First-principles data

According to r2SCAN+rVV10, CsSn3Se6 [P-31m] has an average volume per atom of 34.5 Å³/atom. According to DFT-r2SCAN, RuCuGe2 [Pmn21] has a volumetric mass density of 8.75 g cm⁻³, an E_compound − E_competing phases of 124 meV per atom, an E_coh per atom of 4.57 eV atom⁻¹ and a DOS at E_F of 0.45 per eV per atom. According to DFT-r2SCAN, CsIr2O4 [P21/m] has a volumetric mass density of 8.24 g cm⁻³, an E_compound − E_competing phases of 37 meV per atom, an E_coh per atom of 4.78 eV atom⁻¹ and a DOS at E_F of 0.59 per eV per atom. According to r2SCAN+rVV10, Zn3As2S2 [I41/amd] has a heat of formation of -0.58 eV atom⁻¹. According to DFT-r2SCAN, Sc2Te2Se [R-3m] has a shear modulus of elasticity of 17 GPa and an elastic modulus of 41 GPa. In the lab, FeO(OH) (Cmc21) shows a volume of 9.31 Å³/atom (diffraction). According to r2SCAN+U, iron(III) oxyhydroxide [P-1] has an average volume per atom of 8.8 Å³/atom. At the optB86b-vdW level, indium monochloride [Cmcm] shows a theoretical electronic band gap of 1.16 eV. According to DFT-r2SCAN, RbZr4O2N3 [P-3m1] has an incompressibility of 175 GPa. According to r2SCAN+rVV10, PtOsP8F24(02-21) [R3m] has an E_surf of 0.10 J/m². At the DFT-r2SCAN level, TaZnGa2(1 0 1) [I-4m2] shows an E_surf of 1.74 J/m². According to DFT-r2SCAN, NaSrCaInO4 [P2/c] has a heat of formation of -2.47 eV atom⁻¹. According to DFT-r2SCAN, GdRu2Si2 [I4/mmm] has an incompressibility of 155 GPa.